Simulation summary

| Crystal | Space group | Case | experimental value | Method | Remark | Result |
|---|---|---|---|---|---|---|
| Ti2Pt6CuAg3 | Cm | - | - | r²SCAN | - | mean interatomic distance between silver and its 12 nearest neighbouring atoms 2.808 Å; mean interatomic distance between copper and its 12 nearest neighbouring atoms 2.774 Å |
| LaGaO3 | Imma | - | LaGaO3 (Pnma): volume = 11.74 Å³/atom (diffraction) | HSE06 | - | atomic volume 12 Å³/atom |
| CaBe2P2 | P-3m1 | (11-20) surface, 9.3 Å film | - | r²SCAN | - | calculated direct band gap 1.886 eV |
| MoSi2-type Ti2Pd | I4/mmm | Fe replacing Pd (Fe_Pd), 1/9 substitution | - | AM05 | doubtful: it includes the strain energy of another functional's geometry | ΔE_sub 0.9 eV |
| (110)-oriented RuPt surface | P4/nmm | thickness t = 7.6 Å | - | WC | - | calculated band gap 0.0 eV |
| La4P3F | Cmmm | - | - | optB88-vdW | - | electronic density of states near the Fermi level (within about 0.4 eV) 0.387 states/eV per atom |
| Pd3AuSn2Sb6 | R-3 | Cd replacing Pd (Cd_Pd), 1/6 substitution | - | r²SCAN | - | ΔE_sub 1.6 eV |
| Au3Ag4Sn2 | C2/m | - | - | r²SCAN+rVV10 | - | electronic density of states near the Fermi level (within about 0.4 eV) 0.299 states/eV per atom |
| ilmenite-type MgSiO3 | - | Pd replacing Si (Pd_Si), 1/14 substitution | - | SCAN+rVV10 | doubtful: it includes the strain energy of another functional's geometry | ΔE_sub 7.5 eV |
| Hf2RuAl3 | R-3m | neutral C at an interstitial site (C_i), 24-atom supercell | - | rev-vdW-DF2 | - | electronic density of states near the Fermi level (within about 0.4 eV) 0.672 states/eV per atom |
| Zr2AuGe2 | P4/mbm | Sc substituting for Zr, 1 in 12 | - | OFR2 | doubtful: it includes the strain energy of another functional's geometry | ΔE_sub -0.4 eV |
| (100)-oriented Pb4CdS5 surface | Immm | thickness t = 8.2 Å | - | r²SCAN | - | separation of the film's two opposite outermost atomic planes 6.541 Å; minimum atomic pair distance r_min 2.454 Å |
| MgZrRhZn | F-43m | neutral Rh-on-Zr antisite, 32-atom cell | - | r²SCAN | - | mean radial displacement of the defect's first coordination shell (positive outward) -0.131 Å; largest displacement of a host atom 0.213 Å |
| Pd6Te5S | R32 | - | - | LDA | - | electronic density of states near the Fermi level (within about 0.4 eV) 0.540 states/eV per atom |
| c-Si | - | - | smallest direct gap = 3.4 eV (diamond, approximate) | HSE06 | - | calculated direct band gap 3.308 eV |
| Nb8In | I4/mmm | - | - | PET-OMat-S (machine-learned potential) | - | formation energy from the elements 0.0 eV atom⁻¹ |
| (11-20)-oriented Li4BaAs2 surface | R-3m | thickness t = 11.1 Å | - | SevenNet-l3i5 (machine-learned potential) | - | surface energy per unit area 0.7 J/m2 |
| Ca2Al2O5 | Fmmm | Zn substituting for Al (4-fold site), 1 in 8 | - | optB88-vdW | doubtful: the moment doesn't fit the electron count, so bands are partly filled on this k-mesh | total spin magnetic moment of the cell 0.760 μB; maximum spin magnetic moment on a single atom 0.089 μB |
| (110)-oriented RuPdP surface | F-43m | thickness t = 7.8 Å | - | SCAN+rVV10 | - | electronic density of states near the Fermi level (within about 0.2 eV) 0.542 states/eV per atom |
| PdNb2S6 | C2/m | neutral vacancy on the S sublattice (V_S) (site 1 of 3), 27-atom supercell | - | r²SCAN+rVV10 | - | electronic density of states near the Fermi level (within about 0.4 eV) 0.283 states/eV per atom |
| (10-10)-oriented TiCu2 surface | P6/mmm | thickness t = 14.5 Å | - | HSE06 | - | work function Φ 4.8 eV |
| Rh2Pd3 | R-3m | - | - | PBEsol | - | bulk modulus B 236 GPa |
| Zr4TaNbSi4 | P4/m | - | - | MS-B86bl | - | atomic volume 18 Å³/atom |
| (001)-oriented CrAsSe surface | P2_13 | thickness t = 6.0 Å | - | r²SCAN | - | magnetic moment 1.0 μ_B/atom |
| SbAsTe3 | C2/m | sheet, layer count 1 | - | optB86b-vdW | - | calculated band gap 0.4 eV |
| perovskite YScO3 | - | - | - | r²SCAN | - | unit-cell parameter a 5.713 Å; unit-cell edge length b 7.911 Å; c-axis lattice parameter 5.421 Å |
| (101)-oriented BaFeP surface | P4/nmm | thickness t = 10.6 Å | - | r²SCAN | doubtful: the cell isn't fully relaxed | surface energy per unit area 0.7 J/m2 |
| CuAl2-type Ta2Ni | - | In replacing Ta (In_Ta), 1/16 substitution | - | r²SCAN+rVV10 | - | electronic density of states near the Fermi level (within about 0.4 eV) 0.823 states/eV per atom |
| (010)-oriented Ba5Bi2O2 surface | C2/m | thickness t = 11.1 Å | - | r²SCAN+D3(BJ)-ATM | - | electron affinity 2.0 eV |
| (100)-oriented LaCuIn3 surface | I4mm | thickness t = 6.8 Å | - | r²SCAN | - | ⟨d_NN⟩ 2.773 Å; separation of the film's two opposite outermost atomic planes 5.152 Å; minimum atomic pair distance r_min 2.549 Å |
| (100)-oriented Cu2InGaSe2Te2 surface | C2 | thickness t = 8.8 Å | - | HSE06 | - | electron affinity 3.5 eV |
| α-BeO | - | Sb replacing Be (Sb_Be), 1/24 substitution | - | r²SCAN | - | unit-cell parameter a 2.744 Å; c-axis lattice parameter 4.496 Å; average distance from the dopant site to its 4 nearest neighbors 2.159 Å; lattice volume change on a per-atom basis 6.534 % |